PBEsol run on C₅Si₄Sn (R3m, no. 160), biaxially strained by +3.6% in the (112̄0) plane, cell otherwise fixed finished: mean distance to the nearest neighbour = 1.954 Å, shortest distance from Si to its first shell of neighbours = 1.903 Å, longest distance from Si to its first shell of neighbours = 2.000 Å
LDA run on LaTe₂ (Pa3̄, no. 205) (remark: doubtful: it includes the strain energy of another functional's geometry) finished: formation energy = -1.0 eV per atom
PBEsol run on AsGa₆P₂Sb₃ (Pmm2, no. 25) (remark: without LO-TO splitting) finished: highest zone-center phonon frequency = 332 cm⁻¹
PET-OMat-S (machine-learned potential) run on LiMg₇ (P6̄m2, no. 187) finished: shear modulus (Hill average) = 19.30 GPa, Young's modulus (Hill average) = 48.00 GPa, elastic constant C11 = 56.85 GPa, elastic constant C12 = 21.24 GPa, elastic constant C13 = 15.50 GPa, elastic constant C33 = 62.27 GPa
PBE run on NbTi₂ (P3̄m1, no. 164) finished: computed band gap = 0.0 eV [measured: NbTi2 (phase not stated): band gap = 0 eV (a metal, no gap)]
PBEsol run on Al₇InN₈ (P3m1, no. 156), +1% (101̄0) biaxial strain finished: lattice constant c = 20.65 Å, density = 3.856 g/cm³, mean distance to the nearest neighbour = 1.916 Å, shortest distance from In to its first shell of neighbours = 2.063 Å, longest distance from In to its first shell of neighbours = 2.205 Å, strain normal to the (10-10) plane = -0.658 %
vdW-DF-cx run on Ca3SiSe (P3m1) finished: computed smallest direct gap = 0.834 eV
rev-vdW-DF2 run on Ge₂MgO₄Sn (Cm, no. 8) finished: hole mass (harmonic mean over directions) = 1.566 m_e
PBEsol run on C₃Ge₅ (P4̄3m, no. 215) finished: lowest optical phonon at the zone centre (negative if imaginary) = 139.3 cm⁻¹
GW (G₀W₀@LDA) run on rock-salt MgO finished: computed band gap = 7.7 eV [measured: band gap = 7.8 eV (rock-salt, approximate)]
Stillinger-Weber (force field) run on Cd₈SSe₄Te₃ (P3m1, no. 156), -0.5% (0001) biaxial strain finished: energy relative to the unstrained cell = 0.432 meV/atom, mean in-plane stress, positive in tension = -0.478 GPa
PET-OMat-S (machine-learned potential) run on LaO₄Ta (P2/c, no. 13), uniaxial [001] strain of -1% finished: lowest optical phonon at the zone centre (negative if imaginary) = 95.75 cm⁻¹
PBEsol run on LaMgO₃Rb (Imm2, no. 44), under 2 GPa pressure finished: computed smallest direct gap = 2.057 eV
PBEsol run on w-BN (P63mc), +0.75% biaxial strain in the (0001) plane finished: volume = 6 Å³ per atom [measured: unstrained BN (F-43m): volume = 5.91 Å³/atom (diffraction)]
PBE run on 3C-SiC (F-43m), +0.5% biaxial strain in the (001) plane finished: computed smallest direct gap = 4.530 eV [measured: unstrained SiC (3C, F-43m): smallest direct gap = 6.0 eV (298 K)]
PET-OMat-S (machine-learned potential) run on MnRuCo2Pb2 (P-3m1) finished: shear modulus (Hill average) = 40.09 GPa, Young's modulus (Hill average) = 108.9 GPa, elastic constant C11 = 207.1 GPa, elastic constant C12 = 99.38 GPa, elastic constant C13 = 100.1 GPa, elastic constant C33 = 152.2 GPa
LDA run on HfSi₈TiZr₂ (Cm, no. 8), [001], [010] shear strain component = +6.75% finished: density of states within about 0.4 eV of the Fermi level = 0.278 states/eV per atom
LDA run on SnSi5 (Imm2) finished: formation energy = 0.1 eV per atom
PET-OMat-S (machine-learned potential) run on face-centered cubic Ag finished: shear modulus (Hill average) = 21.85 GPa, Young's modulus (Hill average) = 60.52 GPa, elastic constant C11 = 102.5 GPa, elastic constant C12 = 79.88 GPa, elastic constant C44 = 33.95 GPa, Poisson's ratio (Hill average) = 0.385 [measured: shear modulus = 30.3 GPa (293 K, isotropic aggregate), Young's modulus = 75 GPa (fcc), C11 = 124 GPa (fcc, 298 K), C12 = 97.3 GPa, C44 = 46.1 GPa (A1, single crystal, 298 K, adiabatic), Poisson's ratio = 0.367 (fcc)]
PBE run on Hf₃N₅Ti₂ (R3̄m, no. 166), uniaxial [112̄0] strain of +0.5% finished: lattice constant c = 38.17 Å, density = 10.61 g/cm³, mean distance to the nearest neighbour = 2.204 Å, shortest distance from Ti to its first shell of neighbours = 2.176 Å, longest distance from Ti to its first shell of neighbours = 2.200 Å, mean transverse strain = -0.126 %
r²SCAN run on NiW (P4/mmm, no. 123), biaxially strained by +1.6% in the (001) plane, cell otherwise fixed finished: density of states within about 0.2 eV of the Fermi level = 0.848 states/eV per atom, mean Fermi velocity = 4.195 10⁵ m/s, energy relative to the unstrained cell = 12.93 meV/atom, mean in-plane stress, positive in tension = 9.738 GPa
LDA run on AlSb, sheet finished: computed smallest direct gap = 1.723 eV
r2SCAN+D3(BJ) run on GeInP (P6₃/mmc, no. 194) (remark: doubtful) finished: density of states within about 0.2 eV of the Fermi level = 0.374 states/eV per atom
PBE run on MoNbO4 (Cmmm), at 4 GPa finished: volume = 11 Å³ per atom
PBEsol run on Ca3NbO4 (Pm-3m) finished: Poisson's ratio (Hill average) = 0.249, longitudinal speed of sound in a polycrystal = 7.596 km/s, transverse speed of sound in a polycrystal = 4.391 km/s, elastic Debye temperature = 627.4 K
r²SCAN run on Ag₆AuIn₄Ni (Cm, no. 8) finished: density of states within about 0.4 eV of the Fermi level = 0.337 states/eV per atom
MS2 run on AlIn₂O₆Sc (R3, no. 146) (remark: doubtful: it includes the strain energy of another functional's geometry) finished: formation energy = -2.6 eV per atom
PET-MAD-S 1.6 (machine-learned potential) run on W2NbMoGe2Si6 (Pm), +2% biaxial strain in the (001) plane, other dimensions held finished: energy relative to the unstrained cell = 13.87 meV/atom, mean in-plane stress, positive in tension = 7.653 GPa
RPBE run on cubic AlCs₃F₆ (Fm3̄m, no. 225), uniaxial [111] strain of +2% finished: computed band gap = 6.2 eV
PET-OMat-S (machine-learned potential) run on FeMnTa (Amm2, no. 38) finished: lowest optical phonon at the zone centre (negative if imaginary) = 69.38 cm⁻¹
PBEsol run on hexagonal CW (P6̄m2, no. 187), [11̄00], [112̄0] shear strain component = +3.6% finished: density of states within about 0.2 eV of the Fermi level = 0.143 states/eV per atom, energy relative to the unstrained cell = 9.743 meV/atom, shear stress = 8.710 GPa
r²SCAN run on CdLi₂Pb (Fm3̄m, no. 225), constrained to the Li₂CdSb lattice (remark: doubtful) finished: mean Fermi velocity = 10.73 10⁵ m/s